Calculated properties

compound	symmetry	system	functional	remark	result	experiment
Mg₂HgZnO₄	#123	+1.5% biaxial strain in the (100) plane	MACE-MPA-0 (machine-learned potential)	-	E_strain 2.006 meV per atom; average in-plane stress (tensile positive) 1.826 GPa	-
cubic sodium sulfide	-	+0.8% biaxial strain in the (001) plane	RPBE	-	lowest ω_opt(Γ) (< 0 if imaginary) 186.8 cm-1	-
Hf₂ZrSnO₈	#1	+1.6% uniaxial strain along [001]	PBEsol	doubtful	hole eff. mass (directional harmonic avg.) 2.792 m0	-
ordered Ga₀.₅Al₀.₅N	#156	+1% biaxial strain in the (0001) plane	PBEsol	-	lowest ω_opt(Γ) (< 0 if imaginary) 184.2 cm-1; mean clamped-ion dielectric constant 5.175; zero-frequency electronic refractive index (directional average) 2.275; birefringence Δn (ne − no) 0.027	Ga0.5Al0.5N (alloy, P63mc): electronic permittivity = 4.4 (film, in the basal plane, infrared ellipsometry)
PbSi₃C₂Ge₂	#156	-	LDA	-	density of states N(E) averaged over approximately EF ± 0.2 eV 0.179 states/eV per atom	-
rock-salt scandium nitride	#225	-	PBE	-	mean atomic volume 11.5 Å^3/atom	volume = 11.46 Å³/atom (diffraction)
YBi₂O₄Cl	#123	+0.75% biaxial strain in the (110) plane	PBEsol	-	mean atomic volume 16.5 Å^3/atom	unstrained YBi2O4Cl (P4/mmm): volume = 16.46 Å³/atom (diffraction)
Sr6PbSnO2	P4/mmm	-1% uniaxial strain along [100]	LDA	-	mean atomic volume 25.5 Å^3/atom	-